1. TiPd2 [I4/mmm]: OFR2 volume 15.0 Å³/atom
2. UPd₂Si₂ [No. 139]: DFT (PBEsol) volume 16.4 Å³/atom [expt.: volume = 17.67 Å³/atom (diffraction)]
3. FeCo₃Si₂ [No. 8], Cm ordering, 38% unlike pairs: PET-OMat-S (machine-learned potential) volume 10.8 Å³/atom
4. C₆H₁₁AuCl₂S₃ [No. 19], +2% [001] uniaxial strain, lateral dimensions fixed: BEEF-vdW calculated smallest direct gap 3.467 eV
5. TaGe [No. 216]: LAK volume 25.8 Å³/atom
6. MnPd₂PtNi₄ [No. 123]: SevenNet-0 (machine-learned potential) volume 12.8 Å³/atom
7. Nb₃W₆Ta₂Mo [No. 71]: HSE06 hybrid DFT volume 16.5 Å³/atom
8. Ti₁₀PdPt [No. 12]: TM density of states within about 0.4 eV of the Fermi level 1.393 states/eV per atom
9. MgCdHg₄S₆ [No. 8]: r2SCAN meta-GGA volume 25.4 Å³/atom
10. LaNbP₂ [No. 166]: PET-MAD-S 1.6 (machine-learned potential) bulk modulus 103 GPa
11. NiAgB₂F₈ [No. 164]: SevenNet-l3i5 (machine-learned potential) shear modulus (Hill average) 11.50 GPa, Young's modulus (Hill average) 27.90 GPa, elastic constant C11 51.12 GPa, elastic constant C12 18.54 GPa, elastic constant C13 8.26 GPa, elastic constant C33 12.52 GPa
12. Sc₄IrCo₃ [No. 123]: SevenNet-l3i5 (machine-learned potential) shear modulus (Hill average) 28.43 GPa, Young's modulus (Hill average) 79.72 GPa, elastic constant C11 189.7 GPa, elastic constant C12 105.8 GPa, elastic constant C13 110.5 GPa, elastic constant C33 189.3 GPa
13. Sc₂Y₂GaAs₅ [No. 166]: HISS calculated band gap 0.00 eV
14. CeGaO₃ [No. 167]: SevenNet-l3i5 (machine-learned potential) formation energy -2.56 eV/atom
15. Sr₃MoO₆ [No. 14], +1% (100) biaxial strain: r2SCAN meta-GGA electron effective mass 1.07 m_e
16. Cd₃PbSe₄ [No. 221]: DFT-LDA Poisson's ratio (Hill average) 0.298, longitudinal speed of sound in a polycrystal 3.924 km/s, transverse speed of sound in a polycrystal 2.104 km/s, elastic Debye temperature 244.3 K